When tetragonal La₂FeAlO₆ (space group I4/m) is calculated with WC (remark: not the ground state), the theoretical gap between filled and empty levels is 0.491 eV. We ran GAM on sellaite (MgF₂) and found that its theoretical band gap is 6.96 eV. When it is measured, the band gap is 12.4 eV (reflectance).